Simulation summary

We ran PBE on PbGaB2O5F [Pmn2_1] and found that its volume is 13 Å³/atom.
We ran r2SCAN with spin-orbit coupling in second variation on FeIr3 [Pmm2] and found that its r2SCAN orbital moment on the atom with the largest magnetic moment is 0.094 μB.
When Y2Ti2O5S2 [I4/mmm] is calculated with r2SCAN, the proportion of oxygen p states at the valence band edge is 9 %.
We ran RPBE on LaYO3 [R3c] (compare: mixture) and found that its V0 (RPBE) is 16.44 Å³/atom and its RPBE formation energy is -3.300 eV/atom.
We ran r2SCANh on CuAsS2 [I-42d] and found that its theoretical minimum vertical gap between the valence and conduction bands is 1.15 eV, its crystal density is 4.00 g/cm^3 and its ΔE vs. competing phases is 287 meV atom⁻¹.
When TiNiGa [P63/mmc] is calculated with r2SCAN, the volume is 14 Å³/atom. When TiNiGa (P-62m) is measured, the volume is 14.08 Å³/atom (diffraction).
When TlBaLaCuO5 [C2] is calculated with r2SCAN, the magnetic moment is 0.0 μ_B/atom.
We ran optB86b-vdW on AgBiSBr2 [Cmcm] and found that its magnetic moment is 0.0 μ_B/atom.